rock-salt niobium carbide, +2% biaxial strain in the (110) plane; DFT-r2SCAN (remark: doubtful); strain energy per atom: 16.84 meV per atom
BGa₃N₂P₂ in P4̄m2; DFT-r2SCAN; volume per atom: 13.4 Å3/atom
In2S3 in Pbcn; DFT-r2SCAN; volume per atom: 21.6 Å3/atom; vs expt.: In2S3 (R-3c): volume = 21.83 Å³/atom (diffraction)
Al₃CoNiRu in P4mm; DFT-PBEsol; volume per atom: 12.1 Å3/atom
CdCu₂SSe₃Sn in Cm, +2% uniaxial strain along [010]; HISS; calculated E_g: 1.29 eV
Br₄CsInRb₂ in P2/m, +2.4% uniaxial strain along [010]; DFT-HSE06; calculated direct band gap: 4.102 eV
AlInMgTe₄ in I4̄; DFT-HSE06; calculated direct band gap: 2.354 eV; orientationally averaged effective hole mass (harmonic average): 0.420 m₀
Au₂CoO₂S₂Sr₂ in I4/mmm; MACE-MPA-0 (machine-learned potential); incompressibility: 72 GPa